First-principles data

Crystal & Symmetry & Case & Functional & Remark & Result & experiment \\
\hline
Mg4RhAg & P4/mmm, no. 123 & at 4.5 gigapascals & MS-B86bl & - & density of states within about 0.2 eV of the Fermi energy 0.278 states/eV per atom & - \\
CaZrRhAl & F-43m, no. 216 & - & TASK & doubtful & m_h* (harmonic average over directions) 0.742 m0 & - \\
chalcopyrite AgInS2 & I-42d & - & r²SCAN & - & density ρ 4.836 g/cm³; average nearest-neighbor distance 2.501 Å; lattice parameter a 5.897 Å; unit-cell parameter c 11.33 Å; S–neighbour distance averaged over the 4 closest atoms 2.521 Å & density = 5 g/cm³ (chalcopyrite, low-temperature form), a = 5.836, c = 11.179 Å (chalcopyrite) \\
Cs2Hg2Br2ICl3 & Pm, no. 6 & - & r²SCAN & - & ε_∞ (isotropic average) 3.034; long-wavelength index of refraction (isotropic average) 1.742 & - \\
Co2RuSi2 & I4/mmm, no. 139 & +2% (001) biaxial strain, out-of-plane dimension fixed & r2SCAN+rVV10 & - & net magnetic moment μ 0.36 Bohr magnetons per atom & - \\
KNaCdTe2 & I-4m2, no. 119 & - & LDA & - & G_H 6.01 GPa; modulus of elasticity (Hill average) 16.61 GPa; elastic modulus C11 45.54 GPa; elastic modulus C12 11.70 GPa; elastic modulus C13 12.60 GPa & - \\
Rh2ZnSi2 & P4/mbm & - & HSE & - & V/N 13.4 Å³/atom & - \\
Be2SnSiAs4 & I-4, no. 82 & +1.6% (110) biaxial strain, out-of-plane dimension fixed & vdW-DF-cx & - & E_strained − E_unstrained 5.610 meV per atom; average in-plane stress (σ_xx + σ_yy)/2 (tensile > 0) 2.671 GPa & - \\
Heusler ScCo2Sn & - & (001) biaxial strain, ε = -1.5% & MS1 & - & density of states within about 0.2 eV of the Fermi energy 0.623 states/eV per atom; ⟨v_F⟩ 3.347 10⁵ m/s; spin polarization near the Fermi level -15.88 %; maximum local spin moment 0.916 μ_B; E_strained − E_unstrained 3.483 meV per atom; average in-plane stress (σ_xx + σ_yy)/2 (tensile > 0) -2.923 GPa & unstrained ScCo2Sn (Fm-3m): ordered moment = 0.55 μB (for Co, magnetization at 5 K) \\
Li4OI2 & I4/mmm, no. 139 & at the lattice parameters of Li4OBr2 & GGA-PBEsol & - & ε_s 9.2 & - \\
MgCdZnTeSe2 & C2 & - & PET-MAD-S 1.6 (machine-learned potential) & - & polycrystalline transverse sound velocity 1.973 km s⁻¹; Θ_D (elastic) 217.0 K & - \\
AuBi3O6 & P2/m, no. 10 & - & HSE & - & formation enthalpy -0.83 eV per atom & - \\